First-principles data

At the TASK level, φ-AgIn2 shows a density of states within about 0.2 eV of the Fermi level of 0.353 states/eV per atom.

According to HSEsol, orthorhombic K3BiSe4 (Cmmm, No. 65) (remark: doubtful) has a density of states within about 0.2 eV of the Fermi level of 0.280 states/eV per atom.

At the WC level, cubic Mg6Al2N (Fm-3m, No. 225) (lattice parameters set to Mg6Ga2N values) shows a density of states within about 0.2 eV of the Fermi level of 0.436 states/eV per atom.

At the DFT-PBEsol level, Mn2FeZn (P4/mmm) shows a density of states within about 0.2 eV of the Fermi level of 0.896 states/eV per atom, a mean Fermi velocity of 1.598 10⁵ m/s, a spin polarisation near the Fermi level of 37.24 %, a shear modulus (Hill average) of 90.48 GPa, a Young's modulus (Hill average) of 230.5 GPa and an elastic constant C11 of 237.5 GPa.

According to DFT-PBEsol, tetragonal FeMnNi (I4mm, No. 107) (remark: doubtful) has a density of states within about 0.2 eV of the Fermi level of 1.217 states/eV per atom, a mean Fermi velocity of 2.622 10⁵ m/s, a spin polarisation near the Fermi level of -16.47 %, a shear modulus (Hill average) of 129.1 GPa, a Young's modulus (Hill average) of 323.8 GPa and an elastic constant C11 of 466.2 GPa. Measurements on FeMnNi (alloy, Fm-3m) find a shear modulus of 76.1 GPa (293 K).

According to DFT-r2SCAN, orthorhombic Ta2WMoC4 (Pmm2, No. 25) has a density of states within about 0.2 eV of the Fermi level of 0.487 states/eV per atom.

At the r²SCAN+rVV10 level, Ni3In2Se2 (R-3m) (-0.75% biaxial strain in the (11-20) plane) shows a density of states within about 0.2 eV of the Fermi level of 0.496 states/eV per atom, an energy relative to the unstrained cell of 0.896 meV/atom and a mean in-plane stress, positive in tension of -1.136 GPa.

At the r²SCAN+rVV10 level, orthorhombic PtCo2 (Cmcm, No. 63) shows a density of states within about 0.2 eV of the Fermi level of 0.758 states/eV per atom, a spin polarisation near the Fermi level of -60.98 % and a largest spin moment on one atom of 2.047 μB.